DFT results

* CuZn2AlS4 (Pmn21): HSE06 volume 19.4 Å^3/atom
* Ba2LaYPd4 (P2/c): r2SCAN volume 27.7 Å^3/atom
* triclinic Cs₁₁Sb₃O₁₃ (P1̄, No. 2): r2SCAN volume 26.7 Å^3/atom
* In3Si4S3 (P-3m1): r2SCAN+rVV10 volume 23.8 Å^3/atom
* trigonal Bi₄TeSe₅ (P3̄m1, No. 164): r2SCAN+rVV10 volume 30.5 Å^3/atom
* cubic HfTiRu₂ (Fm3̄m, No. 225): r2SCAN volume 15.7 Å^3/atom
* rhombohedral Li₃Ta₆W₂Ir₈Al₅Sn₃ (R3m, No. 160): r2SCAN volume 16.9 Å^3/atom
* tetragonal BiCuI₄ (P4₁22, No. 91): r2SCAN volume 38.6 Å^3/atom
* KMg3ScSb4O15 (P-3): r2SCAN volume 12.2 Å^3/atom
* triclinic La₄Sc₄PS₁₀Cl (P1, No. 1): r2SCAN volume 23.1 Å^3/atom
* cubic CuCd₂₆Se₂₆I (F4̄3m, No. 216): HSEsol volume 27.9 Å^3/atom
* tetragonal Cs₇Ca₂H₁₁ (I4/mmm, No. 139): r2SCAN+rVV10 volume 25.4 Å^3/atom
* monoclinic Al₁₅Ti₈IrO₄₀ (Pm, No. 6): HSE06 volume 10.2 Å^3/atom
* rhombohedral Bi₄Sb₃Br₂₁ (R3̄, No. 148): r2SCAN+rVV10 volume 34.6 Å^3/atom
* tetragonal SrNi₂B₂C (I4/mmm, No. 139): r2SCAN volume 11.6 Å^3/atom
* EuTa7O19 (P321): r2SCAN volume 12.4 Å^3/atom
* orthorhombic Na₂B₄N₅H (Pnma, No. 62): r2SCAN volume 10.9 Å^3/atom
* VBe3 (P63/mmc): r2SCAN volume 9.3 Å^3/atom
* tetragonal Na₂NiCuAl₄Si₂ (I4/mmm, No. 139): r2SCAN volume 17.0 Å^3/atom
* Ba2Gd7Sb5Te4 (I4/mmm): r2SCAN volume 33.2 Å^3/atom
* TmRhSn (P-62m): r2SCAN volume 20.2 Å^3/atom; vs measured: volume = 20.17 Å³/atom (diffraction)
* monoclinic Mo₂Pd (C2/m, No. 12): r2SCAN volume 15.4 Å^3/atom
* tetragonal Hf₂Ti₆N₈Te (I4/mmm, No. 139): r2SCAN volume 11.5 Å^3/atom
* Pr2Ru3Ge5 (P4/mnc): PBEsol volume 17.8 Å^3/atom; vs measured: volume = 17.77 Å³/atom (298 K, diffraction)
* cubic PdCu₃N (Pm3̄m, No. 221): r2SCAN volume 11.5 Å^3/atom
* Li9Sr2Cu19 (P-3m1): r2SCAN+rVV10 volume 16.3 Å^3/atom
* trigonal LaHfSbO₆ (P312, No. 149): r2SCAN volume 14.4 Å^3/atom
* tetragonal MgCu₄P₂ (P4₂/mnm, No. 136): r2SCAN volume 13.5 Å^3/atom
* scheelite SrWO4 (I41/a): r2SCAN volume 14.7 Å^3/atom
* rhombohedral CaGe₃ (R3̄m, No. 166): r2SCAN+rVV10 volume 22.8 Å^3/atom
* orthorhombic MnTiO₄ (P2₁2₁2, No. 18): r2SCAN volume 9.6 Å^3/atom
* tetragonal MgScAlSe₄ (P4₁22, No. 91): r2SCAN volume 23.3 Å^3/atom